First-principles data

cubic Ta2Mn2O7 (Fd-3m)
functional: HSEsol
remark: not the ground state
magnetization M: 0.91 μB per atom

cubic Zn3O4 (Fd-3m)
functional: PBEsol
density of states N(E) averaged over approximately E_F ± 0.4 eV: 0.812 states/eV per atom

tetragonal ZrSrO3
functional: r²SCAN
remark: doubtful: it includes the strain energy of another functional's geometry
enthalpy of formation: -3.63 eV/atom
experimental value: ZrSrO3 (orthorhombic perovskite, Pnma): formation enthalpy = -1768 kJ/mol (powder, 298.15 K, emf third-law analysis combined with binary oxide data)

rhombohedral LuKS2 (R-3m)
functional: LDA
calculated bandgap energy: 2.13 eV
experimental value: optical gap = 4.03 eV (at room temperature, by photoluminescence excitation, on Eu-doped single-crystalline platelets)